- Mo$_4$GaC$_2$P (P$\bar{6}$m2): PBEsol volume 12.8 Å³/atom
- CsCaSbCl$_6$ (P312), under biaxial strain of +1% in the (0001) plane: PBEsol volume 35.6 Å³/atom
- RuPt$_4$NiSi$_4$ (Amm2): PBEsol volume 14.1 Å³/atom
- TaCoNi$_2$Si$_5$ (Imm2): PET-OMat-S (machine-learned potential) volume 13.9 Å³/atom
- NiBi$_2$O$_6$ (P4$_2$/mnm), ferromagnetic order: PBEsol (remark: doubtful) volume 12.6 Å³/atom
- Ba$_2$PtFeZn$_6$ (Fm$\bar{3}$m), external pressure of 2 GPa: r²SCAN volume 21.6 Å³/atom
- ScGaN$_2$ (Cm): PBEsol volume 10.4 Å³/atom
- Cu$_4$Cd$_2$HfSnS$_8$ (Amm2), [100] axis strained uniaxially by -0.8%: HSE06 volume 21.4 Å³/atom
- Ca$_5$Ir$_3$S$_{12}$ (P$\bar{6}$2m), [1$\bar{1}$00] axis strained uniaxially by -0.8%: r²SCAN volume 20.3 Å³/atom
- NaLiGeTeO$_6$ (R3), under biaxial strain of +1% in the (0001) plane: PBEsol volume 11.9 Å³/atom
- scrutinyite (lead dioxide), [001] axis strained uniaxially by +0.8%: PBEsol volume 13.8 Å³/atom [observed: unstrained PbO2 (Pbcn): volume = 13.49 Å³/atom (diffraction)]
- LiCaBN2 (I-4m2): LDA volume 15.6 Å³/atom
- Ga$_4$Al$_3$SbAs$_6$ (R3m): PBEsol volume 23.7 Å³/atom
- Ru$_4$Pd$_5$ (I4/mmm): HSE06 volume 14.1 Å³/atom
- iron (Fm$\bar{3}$m), magnetic configuration: parallel: r²SCAN (remark: doubtful) volume 12.2 Å³/atom [observed: Fe (Im-3m): volume = 11.70 Å³/atom (8 K, diffraction)]
- A15 V$_3$Sn, under biaxial strain of -0.5% in the (111) plane: r2SCAN+SOC volume 15.0 Å³/atom [observed: unstrained V3Sn (Pm-3n): volume = 15.39 Å³/atom (diffraction)]